formula & symmetry & method & static relative permittivity & measured \\
\hline
YAl3N4 & Cm, no. 8 & r2SCANh & 10 & - \\
monoclinic LaTaO4 & P21/c & HSE06 hybrid DFT & 48 & static permittivity = 21.2 (monoclinic P21/c, ceramic, 300 K, infrared reflectivity fit) \\
CaZnOSe & P63mc, no. 186 & r2SCAN meta-GGA & 11 & - \\
Cs2Te2 & Pbam, no. 55 & HSEsol & 8 & - \\